According to PBE+D3(BJ), TaPt4S10 (C2/m) (under biaxial strain of -3% in the (100) plane, other dimensions fixed) has a mean distance to the closest neighbouring atom of 2.382 angstrom, a distance from sulfur to the closest atom in its first coordination shell of 2.360 angstrom and a maximum first-shell bond length around sulfur of 2.469 angstrom.
At the HSE06 level, a 2D slab of WSSe (remark: doubtful: the step to a band edge, which was taken from another method's bands, may not hold here) shows a calculated band gap of 2.4 eV.
Experimentally, CsBr (Pm-3m) has a band gap of 7.3 eV. According to PBEsol, rock salt cesium bromide (Fm-3m) has a calculated lowest direct bandgap of 4.318 eV.
At the LAK level, CdIn (P-6m2) shows a N(EF) of 0.424 states/eV per atom and a mean Fermi speed of 13.63 10⁵ m/s.
At the PET-OMat-S (machine-learned potential) level, TaNb2VO10 (Pm) (remark: doubtful: it relaxed to a cell whose proportions differ from the given one's by over 8%; without LO-TO splitting) shows a top zone-centre optical mode of 977 1/cm.
When unstrained Cu2O (Pn-3m) is measured, the band gap is 2.17 eV (300 K, direct). According to GW (G₀W₀@PBE), cuprite (cuprous oxide) (under biaxial strain of +2.4% in the (001) plane) has a calculated lowest direct bandgap of 0.884 eV.
Experimentally, MnP (Pnma) has an ordered moment of 1.29 μB (for Mn, roughly, in the ferromagnetic phase). At the PBE level, MnP (P63/mmc) shows a density of electronic states g(E) within roughly 0.2 eV on either side of the Fermi level of 0.811 states/eV per atom, a mean Fermi speed of 3.198 10⁵ m/s, a spin polarisation of the electronic states near the Fermi level of -18.67 % and a highest spin magnetic moment among all atomic sites of 1.959 Bohr magnetons.
At the GW (G₀W₀@PBE) level, HfSnO4 (P-4m2) shows a calculated lowest direct bandgap of 3.042 eV.
At the r²SCAN level, MgZnCrO4 (P4322) shows a highest spin magnetic moment among all atomic sites of 2.120 Bohr magnetons.
At the HSE06 level, a 2D slab of GeBiSbTe4 (ε_biax = +2.4% in plane) (remark: doubtful) shows an electron affinity of 5.3 eV.
Measurements on In0.5Ga0.5P (alloy, F-43m) find a highest zone-centre phonon of 372 cm⁻¹ (infrared transmission). At the PBE level, CuAu-type In0.5Ga0.5P (remark: without LO-TO splitting) shows a top zone-centre optical mode of 326 1/cm.
At the PBEsol level, a 2D slab of GST124 shows a lattice constant a of 4.192 angstrom, a mean distance to the closest neighbouring atom of 2.949 angstrom and a distance between the outermost atomic planes of 10.92 angstrom.
According to PBEsol+D3, Bi3SbTe6 (C2/m) (remark: doubtful: it includes the strain energy of another functional's geometry) has a total energy with respect to the Pm-ordered phase of -0.344 meV per atom.
At the r²SCAN level, MgCu4Sn (F-43m) (uniaxially strained by -2% along [110]) shows a density of electronic states g(E) within roughly 0.2 eV on either side of the Fermi level of 0.144 states/eV per atom, an energy relative to the unstrained structure of 3.382 meV per atom and a uniaxial tensile stress (negative in compression) of -3.630 GPa.
At the PBE level, AuIn3PAs3 (Amm2) (lattice parameters set to GaIn3PAs3 values) shows a mean distance to the closest neighbouring atom of 2.552 angstrom and a mean Au-site bond distance (CN = 4) of 2.532 angstrom.
According to rev-vdW-DF2, PbGeO2 (Cmc2_1) (remark: doubtful) has a direction-averaged hole mass mh (harmonic mean) of 2.012 m_0.
Measurements on Bi2SeTe2 (R-3m) find a formation enthalpy of -112 kJ/mol. At the r²SCAN level, Bi2SeTe2 (Cm) (remark: doubtful: it includes the strain energy of another functional's geometry) shows an E_f of -0.2 eV per atom.
At the LDA level, a sheet of IrMoSe4 shows a highest spin magnetic moment among all atomic sites of 0.678 Bohr magnetons.
Experimentally, unstrained AlAs (zinc blende, F-43m) has a highest zone-centre phonon of 363 cm⁻¹ (Raman). At the PBEsol level, WZ aluminum arsenide (under biaxial strain of -3% in the (0001) plane) (remark: without LO-TO splitting) shows a top zone-centre optical mode of 373 1/cm.
According to r²SCAN, Sc2InN3 (I4/mmm) (uniaxially strained by +1.5% along [110]) has an avg. transverse strain εT of -0.379 %.
At the PBEsol level, MnFePtNi (Pmmm) (remark: doubtful: it includes the strain energy of another functional's geometry) shows an E_f of -0.1 eV per atom.
According to rVV10, ZrMo3Te8 (Pm) (at 2 GPa) has a maximum first-shell bond length around molybdenum of 3.072 angstrom and a ΔV/V of -4.120 %.
As measured, MnPt3 (Pm-3m) has a saturation moment per atom of 1.03 μB (Cu3Au type, 77 K). At the r²SCAN level, L12 MnPt3 (Pm-3m) shows a magnetic moment per atom of 1.2 μ_B/atom.
At the PBE level, Cs2PdC2 (P-3m1) (at 0.5 GPa) shows a calculated lowest direct bandgap of 1.766 eV.
At the EAM (force field) level, Fe5Co4Ni (P4/mmm) shows a V/N of 11 Å³/atom.
At the PET-OMat-S (machine-learned potential) level, silver(II) oxide (P4_2/mmc) (under biaxial strain of +1.5% in the (001) plane) (remark: without LO-TO splitting) shows a top zone-centre optical mode of 421 1/cm.
According to SCAN, defect chalcopyrite mercury thiogallate (remark: doubtful: it includes the strain energy of another functional's geometry) has an E_f of -0.6 eV per atom.
According to HSE06@PBE, a 2D slab of zirconium disulfide has a calculated band gap of 2.1 eV.
According to PBEsol, ordered Mg0.5Zn0.5S0.75Se0.25 (P3m1) has a low-frequency dielectric constant of 8.
According to PBE+D3(BJ), GaAl2N3 (P3m1) (P3m1-ordered, unlike-pair fraction 33%) (remark: doubtful: it includes the strain energy of another functional's geometry) has an E_rel (reference: P3m1 ordering, 17% unlike pairs) of 0.894 meV per atom.
According to PBEsol, SnGe2O6 (C2/c) (under biaxial strain of +1% in the (001) plane) has a calculated lowest direct bandgap of 2.251 eV.
According to PBEsol, Ge2As2STe4 (Cm) (lattice parameters set to Ge2In2STe4 values) has a density of electronic states g(E) within roughly 0.2 eV on either side of the Fermi level of 0.330 states/eV per atom.